{"compound": "C2Si", "space_group": "Imm2", "method": "DFT (PBE)", "E_f [eV/atom]": 0.17}
{"compound": "Mg2YVO6", "space_group": "Cmcm", "method": "PBE+U", "E_f [eV/atom]": -3.01}
{"compound": "MgSn3O4", "space_group": "P4mm", "method": "rVV10", "E_f [eV/atom]": -1.67}
{"compound": "HfSc2CaO6", "space_group": "R32", "method": "DFT (PBE)", "E_f [eV/atom]": -3.25}
{"compound": "Ga3Lu", "space_group": "Pm-3m", "method": "DFT-LDA", "E_f [eV/atom]": -0.56, "experimental value": "formation enthalpy -209 kJ/mol (high-temperature direct synthesis calorimetry)"}
{"compound": "half-Heusler BiFeNb", "method": "DFT (PBEsol)", "E_f [eV/atom]": -0.02}
{"compound": "ordered Ge0.7Si0.3", "space_group": "R3m", "method": "DFT (PBEsol)", "E_f [eV/atom]": 0.02}
{"compound": "cesium silver antimony bromide", "space_group": "P4/mmm", "method": "DFT (PBEsol)", "E_f [eV/atom]": -1.18}